Calculated properties

Calculations on AgMo3 (Pm-3m) with TPSS yield a cell volume per atom of 16 Å³/atom.
With PBEsol, we obtain for Ta2Si (I4/mcm) a ρ(300 K) of 37 μΩ-cm. Measurements on it find a resistivity of 124 μΩ cm (293 K).
Calculations on ordered InP0.5Sb0.5 (R-3m) with r²SCAN yield a bulk elastic modulus of 66 GPa.
With PBEsol, we obtain for AlB2-type scandium diboride (sheared by +1.5% between the [11-20] and [1-100] axes) a density of states within about 0.2 eV of the Fermi energy of 0.307 states/eV per atom, a Fermi velocity averaged over the Fermi surface of 6.065 10⁵ m/s, a direction-averaged Drude plasma frequency of 5.698 eV, a directionally averaged resistivity–mean free path product of 9.535 10⁻¹⁶ Ω m², an energy relative to the unstrained structure of 1.591 meV/atom and a shear stress τ of 3.483 GPa.
Calculations on delta-titanium dihydride (at 1.5 GPa) with PBEsol (remark: without LO-TO splitting) yield an ω_max(Γ) of 1325 cm-1.
With PBE, we obtain for BP (P-6m2) a formation enthalpy of 0.9 eV per atom. Experimentally, BP (cubic, F-43m) has a formation enthalpy of -0.629 eV/atom (295 K, from violet phosphorus).
Calculations on rock-salt SrS (Fm-3m) (at 6 GPa) with r²SCAN yield a cell volume per atom of 25 Å³/atom. When SrS (Fm-3m) at ambient pressure is measured, the volume is 27.27 Å³/atom (diffraction).
With PBEsol, we obtain for BeZnSeTe (P3m1) (biaxially strained by +0.75% in the (0001) plane) an energy relative to the unstrained structure of 0.970 meV/atom and a mean in-plane stress σ_∥ (positive = tensile) of 1.001 GPa.
With LDA, we obtain for LiBGeO4 (I-4) (at 1.5 GPa) a computed electronic band gap of 4.7 eV.
Calculations on cubic boron nitride with LDA yield a cell volume per atom of 6 Å³/atom. Experimentally, it has a volume of 5.91 Å³/atom (diffraction).
With PET-MAD-S 1.6 (machine-learned potential), we obtain for Al4AsBi3 (P-4m2) a Hill shear modulus of 29.30 GPa, a polycrystalline Young's modulus (Hill) of 73.38 GPa, a C11 of 92.10 GPa, a C12 of 18.95 GPa, a C13 of 36.40 GPa and a C33 of 76.40 GPa.
Calculations on cubic strontium fluoride (biaxially strained by -1.6% in the (001) plane) with LDA yield an energy relative to the unstrained structure of 3.689 meV/atom and a mean in-plane stress σ_∥ (positive = tensile) of -2.390 GPa.